DFT results

Within DD-r2SCANH, C6H2Cl2O4 (P21/c) (-2% biaxial strain in the (001) plane) is found to have a calculated Eg (direct) of 3.298 eV.
Fe4RuTi5 (P4/mmm, no. 123) (uniaxial [110] strain of +1.6%) was studied in DFT-r2SCAN, where its calculated band gap Eg equals 0.00 eV.
Within PET-OMat-S (machine-learned potential), Mg4O8SnTi (P-1, no. 2) (-1.5% (001) biaxial strain, out-of-plane dimension fixed) is found to have an E_strained − E_unstrained of 5.508 meV atom⁻¹ and an average in-plane stress (tensile positive) of -4.870 GPa.
AgAuCd4Zr2 (Amm2, no. 38) was studied in DFT-PBEsol, where its density of states N(E) averaged over approximately EF ± 0.2 eV equals 0.531 states/eV per atom.
HfMo3Se2Te6 (P3m1, no. 156) (uniaxial [0001] strain of +2.4%) was studied in LAK, where its density of states N(E) averaged over approximately EF ± 0.4 eV equals 0.213 states/eV per atom.
Within DFT (LDA), a sheet of GeBiSbTe4 is found to have a calculated Eg (direct) of 0.491 eV.
Within HSEsol, Pd3Sn (Fm-3m, no. 225) (fixed Cu3Sn cell) is found to have a calculated band gap Eg of 0.00 eV.
Within DFT-PBEsol, Al3As4In2P (Imm2, no. 44) (+3% (001) biaxial strain, out-of-plane dimension fixed) (remark: without LO-TO splitting) is found to have a highest phonon wavenumber at q = 0 (without LO–TO splitting) of 365 cm-1.
Within B1WC, CsO4OsRb (I-4, no. 82) (I-4-type order, 78% pairs of dissimilar atoms) is found to have a calculated band gap Eg of 2.35 eV.
Within SCAN, AgHgSI (Pmma) (+1.6% biaxial strain in the (001) plane) is found to have an atomic volume of 29.7 A^3/atom. When unstrained AgHgSI (Pmma) is measured, the volume is 29.06 Å³/atom (diffraction).
orthorhombic germanium monoselenide was studied in r2SCAN+rVV10, where its d_max from Se to its first coordination shell equals 2.562 Å.
Within DFT-PBEsol, CdH6Rh (R-3, no. 148) is found to have a density of states N(E) averaged over approximately EF ± 0.2 eV of 0.104 states/eV per atom.
Within HSE12, ordered SnSe0.5Te0.5 (Pmn2_1, no. 31) is found to have a calculated Eg (direct) of 1.315 eV.
Within DFT-HSE06, Cd4GeTe5 (R-3m, no. 166) (remark: doubtful: it includes the strain energy of another functional's geometry) is found to have a heat of formation of -0.33 eV atom⁻¹.
Within DFT (LDA), B8 aluminium arsenide ((0001) biaxial strain, ε = -2%) is found to have an atomic volume of 17.4 A^3/atom. Experimentally, unstrained AlAs (F-43m) has a volume of 22.67 Å³/atom (diffraction).
orthorhombic SiS2 (Ibam) (-1% uniaxial strain along [001]) was studied in LC-ωPBE, where its calculated band gap Eg equals 9.15 eV.
Within DFT-HSE06, AlLa2NiO6 (R-3, no. 148) (magnetic moments reversed on every other (10-10) plane) (remark: doubtful: it includes the strain energy of another functional's geometry) is found to have an E − E(FM start) of -474.0 meV per Ni atom.
KO (Cmce) (-1.5% uniaxial strain along [100]) was studied in DFT-PBEsol, where its E_strained − E_unstrained equals 0.811 meV atom⁻¹ and its uniaxial normal stress (compression negative) equals -0.824 GPa.
CdS2Se3Zn4 (I-4m2, no. 119) was studied in DFT-PBEsol, where its heat of formation equals -0.68 eV atom⁻¹.
C16H4Cl4N4 (P-1, no. 2) (1.5 GPa) was studied in HSE12s, where its calculated Eg (direct) equals 2.279 eV.
Br2ClZr (Amm2, no. 38) was studied in rev-vdW-DF2, where its heat of formation equals -1.75 eV atom⁻¹.
Within rev-vdW-DF2, H2MnO2 (C2/m) (-3% biaxial strain in the (001) plane) is found to have a d_max from H to its first coordination shell of 0.980 Å and a strain perpendicular to the (001) plane of 2.332 %.
Co2Ni2Ru3 (C2/m, no. 12) was studied in PBEsol+DMFT, where its largest lasting magnetic moment of any d shell in the paramagnetic regime equals 0.562 μ_B, its max. instantaneous d moment equals 1.592 μ_B and its quasiparticle mass enhancement equals 1.640.
Cs2RbTl3I6 (C2/m) (-3.6% biaxial strain in the (001) plane, other dimensions held) was studied in GLLB-SC, where its calculated band gap Eg equals 5.22 eV.